Calculated properties

With PBE+D3, we obtain for Ga substituting for Zn in wurtzite ZnTe (space group P63mc) (under +1% of biaxial strain in the (0001) plane, 5.56% Ga) a calculated widest DOS gap near the Fermi level EF of 0.773 eV and a calculated occupied-unoccupied gap of 0.000 eV. Measurements on ZnTe (P63mc) find a band gap of 2.3 eV (nanostructure, micro-photoluminescence of single nanowires at room temperature).
Calculations on a neutral Ga-on-Al antisite (site 3 of 3) in GaAlN2 (space group Cm) (48-atom cell) with HSE yield a calculated widest DOS gap near the Fermi level EF of 3.971 eV and a calculated occupied-unoccupied gap of 3.971 eV.
Calculations on Mg7S6Se (space group Imm2) with r²SCAN+rVV10 yield a calculated widest DOS gap near the Fermi level EF of 3.554 eV and a calculated occupied-unoccupied gap of 3.554 eV.
With r²SCAN, we obtain for CrFeO3 (space group R-3, No. 148) a calculated widest DOS gap near the Fermi level EF of 0.912 eV and a calculated occupied-unoccupied gap of 0.912 eV. Experimentally, CrFeO3 (alloy, R-3c) has a band gap of 1.67 eV (diffuse reflectance at room temperature).
With HSE, we obtain for a sheet of MoTe2 a calculated widest DOS gap near the Fermi level EF of 1.735 eV and a calculated occupied-unoccupied gap of 1.735 eV.
Calculations on ordered Mg0.5Cd0.25Zn0.25O (space group Pm, No. 6) with LDA yield a calculated widest DOS gap near the Fermi level EF of 0.997 eV and a calculated occupied-unoccupied gap of 0.997 eV.
With HSE06@PBE, we obtain for In7Te10 (space group R32) a calculated widest DOS gap near the Fermi level EF of 1.652 eV and a calculated occupied-unoccupied gap of 1.652 eV.
With LDA, we obtain for GeBrI (space group P3m1, No. 156) a calculated widest DOS gap near the Fermi level EF of 1.973 eV and a calculated occupied-unoccupied gap of 1.973 eV.
Calculations on a Sn substitutional on Ti (site 1 of 2) in ordered Hf0.25Ti0.75O2 (space group Immm, No. 71) (1 out of 9) with HSE06+D3(BJ)-ATM yield a calculated widest DOS gap near the Fermi level EF of 3.603 eV and a calculated occupied-unoccupied gap of 3.603 eV.
Calculations on In substituting for Ga (site 3 of 4) in Ga4PAs3 (space group P3m1) (1 in 16) with HSE06@PBE yield a calculated widest DOS gap near the Fermi level EF of 1.013 eV and a calculated occupied-unoccupied gap of 1.013 eV. In the lab, Ga4PAs3 (alloy, F-43m) shows a band gap of 1.72 eV (film, photoluminescence).
With HSE, we obtain for an Al substitutional on Si in chalcopyrite MgSiN2 (25% Al doping) a calculated widest DOS gap near the Fermi level EF of 3.959 eV, a calculated occupied-unoccupied gap of 0.000 eV, a cell spin magnetic moment of 1 μ_B and a maximum atom-resolved spin moment of 0.199 μ_B. Measurements on undoped MgSiN2 (wurtzite-type superstructure, orthorhombic, Pna21) find a band gap of 5.6 eV (powder, X-ray absorption and emission spectroscopy).
Calculations on neutral antisite Mg on the Zn sublattice in ordered Mg0.25Cd0.5Zn0.25O (space group Pm, No. 6) (32-atom supercell) with vdW-DF-C09 yield a calculated widest DOS gap near the Fermi level EF of 0.651 eV and a calculated occupied-unoccupied gap of 0.651 eV.
Calculations on As substituting for S (site 3 of 3) in a sheet of Hf4ZrS10 (10% As) with HSE (remark: doubtful: the cells may be in different spin or electronic states, so their differences needn't come from the stated change) yield a calculated widest DOS gap near the Fermi level EF of 1.147 eV.
Calculations on SnSe2 (space group I-42d, No. 122) with HSE06@PBE yield a calculated widest DOS gap near the Fermi level EF of 2.075 eV and a calculated occupied-unoccupied gap of 2.075 eV. In the lab, SnSe2 (trigonal, P-3m1) shows a band gap of 0.97 eV.
With r²SCAN, we obtain for Bi substituting for Hf (site 2 of 2) in Hf2GeSiO8 (space group I-4) (1 in 4) (remark: doubtful: the moment doesn't fit the electron count, so bands are partly filled on this k-mesh) a calculated widest DOS gap near the Fermi level EF of 3.844 eV and a calculated occupied-unoccupied gap of 0.000 eV.
Calculations on MnBiS2Cl (space group C2/m) with HSE yield a calculated widest DOS gap near the Fermi level EF of 2.048 eV, a calculated occupied-unoccupied gap of 2.048 eV and a maximum atom-resolved spin moment of 4.535 μ_B.